Simulation summary

Calculations on Co4NiSi10 (Immm) with DFT-PBE yield a mean atomic volume of 12.9 Å3/atom.

Calculations on titanium dioxide-II (Pbcn) (+1% uniaxial deformation along [001], cell otherwise fixed) with PBEsol0 yield a calculated band gap Eg of 4.86 eV. Measurements on TiO2 (Pbcn) find a band gap of 3.18 eV (powder, nanostructure, valence-loss EELS and UV-VIS diffuse reflectance).